With BEEF-vdW, we obtain for Ge1 Ni3 Te2 (P63/mmc, No. 194) a volume of 19.3 Å³/atom. Calculations on Cd2LaInSi (cadmium lanthanum indium silicide) (I4mm, No. 107) (same cell size and shape as Mg2LaInSi) with M06-SX yield a density of states within about 0.2 eV of the Fermi level of 0.406 states/eV per atom. Calculations on Zn2SiO4-V (Imma) (+3% biaxial strain in the (001) plane, other dimensions held) with hybrid DFT (HSE06) yield a calculated band gap of 3.82 eV. Experimentally, unstrained Zn2SiO4 (willemite, R-3) has a band gap of 5.4 eV. Calculations on HfTi2Zn2Al2 (C2/m) (+2.25% biaxial strain in the (001) plane, other dimensions held) with rMS-RPBEl (remark: doubtful: the average over energy may be far from the value at the Fermi level itself, and can even change the other way) yield a density of states within about 0.4 eV of the Fermi level of 0.741 states/eV per atom. Calculations on CoWAs2 (P63/mmc) with DFT (LDA) yield an energy of formation of -0.12 eV/atom. Calculations on CuSe (I4/m) (on the lattice of AuSe) with DFT-PBEsol yield a density of states within about 0.2 eV of the Fermi level of 0.449 states/eV per atom. With PET-OMat-S (machine-learned potential), we obtain for intermetallic SrMgGa4 (P-6m2, No. 187) an elastic constant C44 of 23.41 GPa, a Poisson's ratio (Hill average) of 0.333, a longitudinal speed of sound in a polycrystal of 3.210 km/s, a transverse speed of sound in a polycrystal of 1.605 km/s and an elastic Debye temperature of 191.8 K. Calculations on intermetallic Rh3Al4 (R-3m, No. 166) with DFT (r2SCAN) yield a lattice constant a of 4.186 Å, a lattice constant c of 20.21 Å, a density of 6.769 g/cm³ and a mean distance to the nearest neighbour of 2.514 Å. With DFT-PBEsol, we obtain for intermetallic Y5TiZn6 (Immm, No. 71) a bulk modulus of 73 GPa. With hybrid DFT (HSE06), we obtain for intermetallic Fe3Pt12Al (P4/mmm, No. 123) (ε_biax = +0.75% in the (001) plane) (remark: doubtful) an energy relative to the unstrained cell of 1.485 meV/atom and a mean in-plane stress, positive in tension of 2.194 GPa. With HISS, we obtain for Al4TaC5 (I4/m) a density of states within about 0.2 eV of the Fermi level of 0.382 states/eV per atom. With PET-OMat-S (machine-learned potential), we obtain for Ag7Cu (Fmmm) a bulk modulus of 89 GPa. Calculations on C7H5Br2NO2 (P-1, No. 2) (at 3 gigapascals) with r2SCAN+D3(BJ) yield a lattice constant a of 3.966 Å, a lattice constant b of 8.447 Å, a lattice constant c of 11.25 Å, a density of 2.770 g/cm³, a mean distance to the nearest neighbour of 1.235 Å and a shortest distance from O to its first shell of neighbours of 0.979 Å. Measurements on C7H5Br2NO2 (P-1) find a = 4.259, b = 8.674, c = 12.083 Å (single crystal, 293 K, single-crystal X-ray diffraction, on the paper's own axes). Calculations on C3 Ge1 Si8 (P3m1, No. 156) with PET-OMAD-S (machine-learned potential) yield a volume of 14.7 Å³/atom. Calculations on intermetallic Ti3V3Ir2 (R32, No. 155) with DFT (LDA) (remark: doubtful: it includes the strain energy of another functional's geometry) yield an energy of formation of -0.55 eV/atom. With hybrid DFT (HSE06), we obtain for As1 O1 Y1 Zn1 (P4/nmm, No. 129) a calculated band gap of 1.84 eV. Experiment gives it a band gap of 1.9 eV (optical).